crystal; symmetry; case; method; remark; result; observed
CdScSn; No. 65; -; r2SCAN+rVV10; -; magnetic moment per atom 0.00 μB/atom; -
SiSe; Cmc21; -; HSE06; -; "calculated minimum direct band gap 1.06 eV; calculated Eg (with SOC) 1.02 eV; crystallographic density Dx 3.25 g/cm³; energy relative to competing phases 62 meV per atom"; -
Ba8Nb7O24; P3m1; -; r²SCAN; -; modulus of elasticity in shear 58 GPa; -
Ge2NiY (110); No. 63; slab: large; r²SCAN; -; r²SCAN adsorption energy of S -2.20 eV; -
O12WY6; No. 148; -; r²SCAN; -; "ε_STH − ε_VBM 1.98 eV; hole self-trapping energy 0.74 eV; energy level above the VBM of a hole self-trapped on O 1.98 eV"; -
BaCd8Mg3Te12; No. 1; -; HSEsol; -; V/N 34.6 Å^3/atom; -
TbTa2Os2; I4/mmm; -; r²SCAN; 4f moments left out; magnetic moment per atom 0.00 μB/atom; -
Pd9YZr2; No. 123; -; r²SCAN; -; ΔEf -0.87 eV per atom; -
MgNiTi; No. 129; -; r²SCAN; -; V/N 15.6 Å^3/atom; -
BO23Zr48; No. 162; ISPIN = 1; r²SCAN; -; ΔEf -1.91 eV per atom; -
C4MgSc3; No. 71; -; r²SCAN; -; B0 98 GPa; -
BeP2; No. 15; -; a search for surface states (r2SCAN); may differ on a face or cut of like energy; "calculated in-gap extent of unoccupied surface states below the bulk CBM 0.03 eV; calculated energy by which filled surface states extend into the bandgap 0.00 eV; calculated energy range of the band gap covered by surface states 0.03 eV"; -
Rb3Hg2Cl2F5; I4/mmm; -; r²SCAN; -; "crystallographic density Dx 5.19 g/cm³; energy relative to competing phases 1 meV per atom; cohesive energy 2.95 eV per atom"; -
Co2FeO4; No. 74; -; HSE06; -; "largest local moment 4.02 μ_B; saturation magnetisation μ_0M_s 0.33 T; ferromagnetic stabilization energy relative to the lowest competing magnetic order -76 meV per magnetic atom"; Co2FeO4 (spinel, Fd-3m): saturation moment per atom 0.14 μB (0 K)
La2NSb; No. 129; -; r2SCAN+rVV10; -; "crystallographic density Dx 6.40 g/cm³; energy relative to competing phases -39 meV per atom; cohesive energy 5.62 eV per atom"; -
Ge2O6Zr (10-12); No. 162; -; r2SCAN+rVV10; -; γ_surf 1.63 J/m^2; -
Ag3GaLa4; No. 38; -; r²SCAN; -; calculated energy gap 0.00 eV; -
cubic LaO3Ti (100); No. 221; -; r2SCAN+rVV10; -; γ_surf 1.55 J/m^2; -
Nb5Se4; No. 87; -; r2SCAN+rVV10; -; magnetic moment per atom 0.00 μB/atom; -
AlCo2Fe2 (110); No. 139; -; r²SCAN; on (110), O next to Fe, H to Co; "activation barrier Ea for dissociative adsorption of H2O(g) calculated with the r2SCAN functional 0.18 eV; r2SCAN E_act for H2O_ads dissociation 0.64 eV; energy of the H2O dissociation transition state with the r2SCAN functional 0.184 eV"; -
monoclinic O3RbTa; -; -; r2SCAN+rVV10; -; magnetic moment per atom 0.00 μB/atom; -
In8TcAs7S32; I-4; -; r²SCAN; the magnetic order is undecided; "largest local moment 1.02 μ_B; saturation magnetisation μ_0M_s 0.02 T; ferromagnetic stabilization energy relative to the lowest competing magnetic order 0.0 meV per magnetic atom"; -
CuIn3Sc5 (10-12); No. 193; -; r2SCAN+rVV10; -; workfunction 3.84 eV; -
tetradymite-type Sb2SeTe2; No. 166; -; evGW0 from r2SCAN; -; Eg^dir (evGW₀) 0.39 eV; band gap 0.34 eV (296 K, optical transmission)
Ca2GePt6; No. 12; -; the RPA on formation and cohesion (on r2SCAN's orbitals); -; "ACFDT-RPA formation energy -0.72 eV per atom; E_coh (RPA) 5.22 eV per atom"; -
K3I2Br; P-3m1; (10-12) surface; r2SCAN+rVV10; -; γ_surf 0.17 J/m^2; -
Lu2O4; No. 12; -; HSE06; -; "calculated minimum direct band gap 6.09 eV; crystallographic density Dx 9.39 g/cm³; energy relative to competing phases 48 meV per atom"; -
In5Sc3 (221); No. 65; -; r²SCAN; on (221), next to Sc; "r2SCAN E_act for NH3_ads dissociation 1.05 eV; energy of the NH3 dissociation transition state with the r2SCAN functional -0.043 eV"; -
Heusler Co2FeGa; -; -; r²SCAN; -; "crystallographic density Dx 8.86 g/cm³; energy relative to competing phases -14 meV per atom; cohesive energy 4.49 eV per atom; density of states at the Fermi level 0.34 per eV per atom"; -
Zn2BeO3; Imm2; -; DD-RSH-CAM with spin-orbit coupling; -; calculated energy gap 5.16 eV; -
α-NbO2; -; -; HSE06; -; calculated energy gap 1.46 eV; band gap 0.88 eV
Bi2Li4O5; No. 2; -; r²SCAN; -; B0 56 GPa; -